First-principles data

In the lab, In (face-centred tetragonal, I4/mmm) shows a density of 7.31 g/cm³ (293 K).
Task: estimate the DFT (PBE) result for In (space group Im-3m).
Answer: density 6.846 g/cm³, mean distance to the nearest neighbour 3.307 Å, lattice constant a 3.819 Å and mean distance from the In site to its 8 nearest neighbours 3.307 Å

Task: estimate the DFT (PBE) result for SrNbRu₂Si₂ (space group P4mm).
Answer: density 6.046 g/cm³, mean distance to the nearest neighbour 2.597 Å, lattice constant a 4.092 Å, lattice constant c 7.197 Å and mean distance from the Nb site to its 9 nearest neighbours 2.810 Å

Task: estimate the DFT (PBE) result for Zr₂SnHfO₈ (space group I4̄2m).
Answer: density 7.230 g/cm³, mean distance to the nearest neighbour 2.049 Å, lattice constant a 5.123 Å, lattice constant c 10.63 Å and mean distance from the Hf site to its 4 nearest neighbours 2.150 Å

Measurements on SrSi2 (P4132) find a density of 3.35 g/cm³ (cubic) and a = 6.535 Å (diffraction).
Q: What does DFT (PBEsol) give for alpha-strontium disilicide?
A: The density is 3.490 g/cm³, the mean distance to the nearest neighbour is 2.662 Å, the lattice constant a is 6.493 Å and the shortest distance from Sr to another atom is 3.232 Å.

Task: estimate the DFT (PBEsol) result for Pb6O (space group P-31c).
Answer: density 11.33 g/cm³, mean distance to the nearest neighbour 2.531 Å, lattice constant a 6.076 Å, lattice constant c 11.54 Å and mean distance from the Pb site to its first shell of neighbours 2.531 Å

Q: What does r2SCAN+D3(BJ) give for SiCl₃ (space group C2/m)?
A: The density is 1.975 g/cm³, the mean distance to the nearest neighbour is 2.030 Å, the lattice constant a is 6.193 Å, the lattice constant b is 10.71 Å, the lattice constant c is 7.185 Å and the β of the conventional cell is 108.5 °.

Task: estimate the DFT (r2SCAN) result for ordered Hf₀.₅Ti₀.₅MoN₂ (space group Pmm2).
Answer: density 9.644 g/cm³, mean distance to the nearest neighbour 2.153 Å, lattice constant a 2.935 Å, lattice constant b 5.476 Å, lattice constant c 5.081 Å and mean distance from the Ti site to its 6 nearest neighbours 2.142 Å

Measurements on RuSe2 (pyrite, Pa-3) find a density of 8.25 g/cm³.
Q: What does PBE+D3(BJ) give for ruthenium diselenide (space group P6₃/mmc)?
A: The density is 7.311 g/cm³, the mean distance to the nearest neighbour is 2.490 Å, the lattice constant a is 3.408 Å, the lattice constant c is 11.70 Å and the shortest distance from Ru to another atom is 2.490 Å.